Calculated properties

Gd2ScC2I (space group P-3m1) / r²SCAN / energy of formation: -0.74 eV/atom
BaMg2Ge2 (space group I4/mmm) / r²SCAN / energy of formation: -0.56 eV/atom
RaPd2Ga2 (space group C2/c) / r²SCAN / energy of formation: -0.66 eV/atom
Ni6InSb (space group Fm-3m) / r²SCAN / energy of formation: -0.08 eV/atom
CsNaPd4As4 (space group Amm2) / r²SCAN / energy of formation: -0.51 eV/atom
aluminum orthotantalate (space group I41md) / r²SCAN / energy of formation: -3.17 eV/atom
Co2S (space group Fm-3m) / GGA-PBE / energy of formation: -0.19 eV/atom
TaSeS (space group R3m) / r2SCAN+rVV10 / energy of formation: -1.07 eV/atom
c-boron nitride / HSE06+D3 / energy of formation: -1.38 eV/atom; vs experiment: formation enthalpy = -266.9 kJ/mol (powder, 298.15 K, fluorine bomb calorimetry)
B2 RhZn / r²SCAN / energy of formation: -0.44 eV/atom
ellisite (Tl3AsS3) / r²SCAN / energy of formation: -0.40 eV/atom
NdNiSn2 (space group Cmmm) / r²SCAN / energy of formation: -0.60 eV/atom